DFT results

| formula | space group | system | theory | remark | result | experiment |
|---|---|---|---|---|---|---|
| Cs₂F₄I₂Zr | P4/mmm | - | r²SCAN | - | volume per atom 27.4 Å³ per atom | - |
| GeN₈Si₂Sn₃ | Pm | -2% uniaxial strain along [001] | GGA-PBE | - | lattice parameter a 8.265 Å; length of lattice vector b 3.209 Å; c 8.176 Å; density 5.154 g/cm^3; mean nearest-neighbor separation 1.852 Å; shortest Ge nearest-neighbour distance 1.826 Å | - |
| AgO₂P | P4mm | at 1.5 GPa | GGA-PBEsol | - | density 6.024 g/cm^3; mean nearest-neighbor separation 1.927 Å; avg. NN distance at the P site (4 neighbors) 1.744 Å | - |
| C₆Si₅Sn | P31m | - | GGA-PBEsol | - | compression modulus 206 GPa | - |
| Hf2VPtSi4 | Pm | - | SCAN | - | calculated energy band gap 0.00 eV | - |
| NiPtSi | F4̄3m | - | GGA-PBE | - | lattice parameter a 5.614 Å; density 10.58 g/cm^3; mean nearest-neighbor separation 2.431 Å | - |
| Mn3Ru3Sn2 | P4mm | on the lattice of Mn3Co3Sn2 | GGA-PBEsol | - | net spin moment 0.94 Bohr magnetons per atom | - |
| HfPt2NiSi4 | Pm | - | PET-OMat-S (machine-learned potential) | without LO-TO splitting | top zone-centre optical mode 361 cm⁻¹ | - |
| WTi4C5 | R-3m | - | r²SCAN+rVV10 | - | calculated energy band gap 0.00 eV | - |
| BaIr₆ScSi₄ | P6/mmm | at 3 GPa | GGA-PBEsol | - | volume per atom 16.2 Å³ per atom | - |
| NZr | P6₃/mmc | +1% uniaxial strain along [0001] | GGA-PBEsol | - | volume per atom 12.4 Å³ per atom | unstrained NZr (Fm-3m): volume = 11.99 Å³/atom (diffraction) |
| HfO₂ | P4₂/nmc | -3.6% biaxial strain in the (100) plane | revPBE | doubtful | direction-averaged hole mass mh (harmonic mean) 1.377 m₀ | - |
| AlGa₂N₃ | P3m1 | - | PBE+D3(BJ) | - | density 5.453 g/cm^3; mean nearest-neighbor separation 1.918 Å; lattice parameter a 3.091 Å; c 15.35 Å; avg. NN distance at the Ga site (3 neighbors) 1.941 Å | - |
| O₆SnSr₂Ti | I4/m | - | GGA-PBE | - | frequency of the lowest Γ-point optical mode (negative values denote imaginary frequencies) -47.10 cm⁻¹; average ε∞ 5.000; long-wavelength refractive index n∞ averaged over polarisation directions 2.236; ne − no 0.018 | - |
| Al₄Cu₃Ni | P4/mmm | -1.5% biaxial strain in the (110) plane | GGA-PBE | - | average DOS within approximately ±0.2 eV of the Fermi level 0.214 states/eV per atom | - |
| N₆Ti₅Zr | C2/m | - | GFN1-xTB (tight binding) | - | volume per atom 9.3 Å³ per atom | - |